Calculated properties

Ga4Cl7 (No. 166), at 2 GPa; rev-vdW-DF2; me*: 0.60 m_e
CoNiGeSi (No. 47), at 9 GPa; DFT-PBE; DOS near EF (about ±0.2 eV): 0.552 states/eV per atom; average Fermi velocity: 4.720 10⁵ m/s
InTe (Fm-3m), at 1 GPa; DFT-PBEsol; calculated energy gap: 0.00 eV; vs observed: InTe (tetragonal TlSe-type, I4/mcm) at ambient pressure: band gap 0.4 eV (77 K, scanning tunnelling spectroscopy)
Sb2Te3, sheet, +2% equibiaxial in-plane strain; PBE+D4 (remark: without LO-TO splitting); highest Γ-point phonon frequency: 171 cm^-1
Cu2GaBS4 (No. 82); vdW-DF-cx; calculated energy gap: 1.88 eV
Co3NiSi8 (No. 166), at 5 GPa; DFT-PBE; mean atomic volume: 12.5 Å3/atom
AuIn2Sn2 (No. 15), ε_[001] = +1.2%, uniaxial; DFT (r2SCAN) (remark: doubtful); energy difference ΔE with respect to the unstrained lattice: 0.258 meV per atom
CoBr2, sheet, on the lattice of CoCl2; DFT-PBEsol; workfunction: 5.41 eV
AgLi3H8N4 (No. 82), +3% biaxial strain in (001), no Poisson relaxation; revPBE; calculated energy gap: 1.94 eV
KBiO3 (No. 221), lattice fixed to that of KNbO3; DFT-PBE (remark: without LO-TO splitting); highest Γ-point phonon frequency: 774 cm^-1
LaAl2Pb2 (P-3m1); SevenNet-l3i5 (machine-learned potential); lowest Γ-point phonon frequency excluding acoustic modes (imaginary reported as negative): 44.63 cm^-1
MoO3 (No. 33), shear strain of +2.25% between the [001] and [010] directions; DFT (LDA); energy difference ΔE with respect to the unstrained lattice: 1.269 meV per atom; τ_shear: 1.346 GPa